| compound | space group | system | method | calculated band gap [eV] | measured |
|---|---|---|---|---|---|
| hexagonal Ca₂NI | P6₃/mmc, No. 194 | +3% (101̄0) biaxial strain | B3LYP | 3.63 | - |
| monoclinic Nb₃AgO₈ | C2/c, No. 15 | - | DFT-HSE06 | 2.99 | - |
| cubic CrBa₂TeO₆ | Fm3̄m, No. 225 | - | DFT-r2SCAN | 0.00 | - |
| marcasite FeS₂ | - | - | DFT (LDA) | 0.87 | - |
| FrAgF5 | C2/m | +2% biaxial strain in the (010) plane, other dimensions held | MGGAC | 0.00 | - |
| cubic GaCo₂Ta | Fm3̄m, No. 225 | -2.4% (001) biaxial strain | v2-sregTM | 0.00 | - |
| tetragonal LaOBr | P4/nmm, No. 129 | at p = 1 GPa | M06-2X | 7.89 | LaOBr (P4/nmm) at ambient pressure: band gap = 5.35 eV (powder, diffuse reflectance) |
| orthorhombic BaSeBr | Immm, No. 71 | in the BaSBr lattice | DFT-r2SCAN | 1.91 | - |
| cubic MgO | Fm3̄m, No. 225 | - | DFT-HSE06 | 6.54 | band gap = 7.8 eV (direct) |
| zinc-blende InSb | F-43m | +3.6% uniaxial strain along [110], other dimensions held | HISS+SOC | 0.20 | unstrained InSb (sphalerite, F-43m): band gap = 0.18 eV (at Γ) |
| wolframite TaInO₄ | - | - | DD-RSH-CAM+SOC | 6.61 | - |
| tetragonal TaBiO₄ | I4₁/amd, No. 141 | in the BiVO₄ lattice | DD-PBE0 | 4.05 | unstrained TaBiO4 (P-1): band gap = 3.06 eV (powder, UV-vis diffuse reflectance) |
| rhombohedral MgSiO₃ | R32, No. 155 | at p = 2 GPa | DD-RSH-CAM | 9.41 | MgSiO3 (enstatite, Pbca) at ambient pressure: band gap = 8.8 eV (300 K, normal-incidence specular reflectance) |
| tetragonal Cd₄MgTe₅ | I4̄m2, No. 119 | -1% (001) biaxial strain | DFT-HSE06 | 1.80 | - |
| rhombohedral ScIn₃O₆ | R3̄, No. 148 | in the Y₃ScO₆ lattice | DSH | 3.72 | - |
| orthorhombic Ru₄Sr₂Si₃Ge | Amm2, No. 38 | - | DFT-HSE06 | 0.00 | - |